## K2NiF4-type SnSr2O4 in #139, biaxially strained by +1.6% in the (110) plane
mBJ results
calculated smallest direct gap: 4.581 eV
observed: unstrained SnSr2O4 (Cmce): optical gap 4.6 eV (roughly, at an unstated temperature, by optical absorption)

## WMoSe2Te2 in P-6m2
DFT-PBE results
calculated smallest direct gap: 0.517 eV

## Ge5HfN8 in Pm
DFT-PBEsol results
calculated smallest direct gap: 1.604 eV

## B1 NaBr
DFT-HSE06 results
calculated smallest direct gap: 5.444 eV
observed: band gap 7.5 eV (NaCl structure, approximate value)

## WMoSe4, sheet
DFT-PBEsol results
calculated smallest direct gap: 1.472 eV

## GeTiO4 in #149
WC results
calculated smallest direct gap: 4.082 eV

## Al2YScO6 in #225
DFT-PBEsol results
calculated smallest direct gap: 1.742 eV

## Na4BrCl3 in #221, biaxially strained by +1.5% in the (001) plane
revPBE+D3(BJ) results
calculated smallest direct gap: 5.079 eV

## In2PAs in #160, under biaxial strain of +3% in the (0001) plane, other dimensions fixed
DFT-PBEsol results
remark: doubtful: the gap is so narrow that the bands may be crossed or inverted
calculated smallest direct gap: 0.054 eV

## WSeS, free-standing 2D crystal, uniaxial strain ε_xx = +1.5%, x ∥ shortest lattice vector
LAK results
calculated smallest direct gap: 1.765 eV

## AlGa2ScO6 in #8, biaxially strained by +4.5% in the (001) plane
HSEsol results
calculated smallest direct gap: 4.491 eV

## ZrHfN2F2 in #115, uniaxial strain ε = +1% along [110]
GW (G0W0 from PBE) results
calculated smallest direct gap: 4.961 eV

## hexagonal diamond Si in #194, uniaxial strain ε = -0.5% along [1-100]
PW91 results
calculated smallest direct gap: 1.005 eV
observed: unstrained Si (crystalline silicon, Fd-3m): smallest direct gap 3.35 eV (E0' transition)

## PtMgK2F6 in #139, at p = 5 GPa
DFT-PBE results
calculated smallest direct gap: 1.844 eV

## Zn8S5Se3 in #156
DFT (LDA) results
calculated smallest direct gap: 1.240 eV

## Mo2W2Se3Te5 in #156, uniaxial strain ε = +1% along [0001]
GLLB-SC results
calculated smallest direct gap: 0.524 eV